DFT results

r2SCAN predicts that MnSb2 [I4/mcm] has a formation energy of 0.00 eV/atom.
r²SCAN+U+rVV10 gives Fe3Na2O6 [P-1] a formation energy of -1.65 eV/atom.
r2SCAN predicts that monoclinic Cu2GeS3 [Cc] has a formation energy of -0.41 eV/atom. In experiments on Cu2GeS3 (Cc), the formation enthalpy is -214 kJ/mol, or -0.369 eV per atom (by electromotive force measurements).
r²SCAN+rVV10 predicts that MgZnBe2Te4 [P21] has a formation energy of -0.59 eV/atom.
r²SCAN+U+rVV10 predicts that O3-cobalt dioxide has a formation energy of -0.81 eV/atom.
r2SCAN gives Zn14BeMnGe16As24P8 [P1] a formation energy of -0.24 eV/atom.
LDA gives Co2Nb [Fd-3m] a formation energy of -0.24 eV/atom. In the lab, it shows a formation enthalpy of -13.7 kcal/mol (298 K).
r2SCAN predicts that Fe7Pd3 [P4/mmm] has a formation energy of -0.01 eV/atom.
r2SCAN predicts that ordered Hf0.5Ti0.5NbC2 [P2/m] has a formation energy of -0.84 eV/atom.
r2SCAN gives Zr2O9As2 [C2/m] a formation energy of -2.46 eV/atom.
r2SCAN predicts that TeSO6 [P-1] has a formation energy of -1.02 eV/atom.
r²SCAN+rVV10 predicts that ScCsTe3 [Cmcm] has a formation energy of -1.05 eV/atom.
r2SCAN predicts that CaNiN (calcium nickel nitride) [P42/mmc] has a formation energy of -0.76 eV/atom.
r2SCAN predicts that YLaSiPoO4 [Pbcm] has a formation energy of -3.12 eV/atom.
r2SCAN gives Be3GePN5 [P-4] a formation energy of -0.98 eV/atom.
r²SCANh gives InAg23S8Br8 [C2] a formation energy of -0.29 eV/atom.